Computed values

Compound	Symmetry	System	Theory	Remark	Result	experimental value
NaKAsH	P3m1, no. 156	-	r²SCAN+D3(BJ)-ATM	-	mean electron mass 0.26 m_e	-
CuCd2GaSe4	I-4	-	r²SCAN	without LO-TO splitting	top optical phonon 242 cm-1	-
Pt<sub>8</sub>Ir<sub>3</sub>Co	C2/m, no. 12	-	GGA-PBEsol	-	volume 14 Å³/atom	-
CoIrSrSi<sub>2</sub>	I-4m2, no. 119	-	AM05	-	volume 17 Å³/atom	-
RhNiIn2	Fm-3m	-	mBEEF	-	volume 16 Å³/atom	-
InRu<sub>2</sub>Lu<sub>3</sub>	P4/mmm, no. 123	-	r²SCAN+SOC	-	volume 20 Å³/atom	-
Nb<sub>2</sub>TiCN<sub>2</sub>	I4/mmm, no. 139	-	PET-MAD-S 1.6 (machine-learned potential)	without LO-TO splitting	top optical phonon 690 cm-1	-
BaSrLaHfO6	Cm	-	r²SCAN	-	calculated band gap 0.0 eV	-
CsIF<sub>6</sub>	R-3, no. 148	+2% (10-10) biaxial strain	GGA-PBEsol	-	lowest optical phonon at the zone centre (negative if imaginary) 19.27 cm⁻¹; mean electronic relative permittivity 2.303; long-wavelength refractive index (mean over directions) 1.518	-
Al<sub>2</sub>SrO<sub>4</sub>	Fd-3m, no. 227	-	r²SCAN	without LO-TO splitting	top optical phonon 780 cm-1	-
FeNi	C2/m, no. 12	-	WC	-	density of states within about 0.4 eV of the Fermi level 0.846 states/eV per atom; spin polarisation near the Fermi level -17.15 %; largest spin moment on one atom 2.518 μB	Fe0.5Ni0.5 (alloy, Fm-3m): ordered moment 2.6 μB (for Fe, neutron diffraction and magnetometry)
berndtite (SnS<sub>2</sub>)	P-3m1, no. 164	under uniaxial strain of +0.8% in the [11-20] direction	PBEsol on HSE06 bands + SOC	-	electron mobility at 300 K (mean over directions) 65.82 cm²/(V s); electron mobility at 300 K (along the stress) 104.2 cm²/(V s); electron mobility at 300 K (across the stress, on average) 46.63 cm²/(V s)	SnS2 (P-3m1): electron mobility 46 cm²/(V s) (single crystal, 298 K, n-type, vapor transport, annealed 500 C in <1 atm sulfur)
CuNiZrSi<sub>2</sub>	I-4m2, no. 119	under uniaxial strain of +2.4% in the [100] direction	r²SCAN	without LO-TO splitting	top optical phonon 503 cm-1	-
AlB<sub>3</sub>Sb<sub>4</sub>	Cm, no. 8	-	optB86b-vdW	doubtful: it includes the strain energy of another functional's geometry	energy of formation 0.4 eV/atom	-
Cu<sub>2</sub>AgHf<sub>3</sub>	P4/mmm, no. 123	-	r²SCAN+SOC	-	volume 18 Å³/atom	-
L12 Ni3Fe	Pm-3m	-	r²SCAN+SOC	-	density of states within about 0.2 eV of the Fermi level 0.581 states/eV per atom; largest spin moment on one atom 3.170 μB; largest orbital moment on one atom, in size 0.047 μB	ordered moment 2.97 μB (for Fe, neutron diffraction)
MgNiGe	P4/nmm, no. 129	-	r²SCAN	-	phonon-limited resistivity at 300 K 17 μΩ cm	-
GaAgAu<sub>2</sub>	I4/mmm, no. 139	-	GGA-PBEsol	doubtful: the cell is unstable against strain in DFT	elastic constant C11 119.8 GPa; elastic constant C12 154.8 GPa; elastic constant C13 123.0 GPa; elastic constant C33 144.6 GPa; elastic constant C44 28.78 GPa	-
GaB2N2P	I-4m2	-	r²SCAN	without LO-TO splitting	top optical phonon 943 cm-1	-
BaSi<sub>2</sub>	P4<sub>3</sub>32, no. 212	-2.4% (001) biaxial strain	GGA-PBEsol	-	energy relative to the unstrained cell 8.484 meV/atom; mean in-plane stress, positive in tension -2.300 GPa	-
RhNiCa<sub>2</sub>	Immm, no. 71	-	PBEsol+DMFT	-	largest lasting moment of a d shell in the paramagnet 0.135 μB; largest instantaneous moment of a d shell 0.924 μB; mass enhancement of the quasiparticles 1.273	-
ZnMg<sub>4</sub>Te<sub>5</sub>	R3m, no. 160	-	r²SCAN	-	volume 33 Å³/atom	-
Zn<sub>4</sub>Li<sub>4</sub>AsP<sub>3</sub>	Cm, no. 8	-	HSE	-	volume 16 Å³/atom	-
Nb2CrMn	Fm-3m	+1% uniaxial strain along [001]	PET-OMat-S (machine-learned potential)	without LO-TO splitting	top optical phonon 252 cm-1	-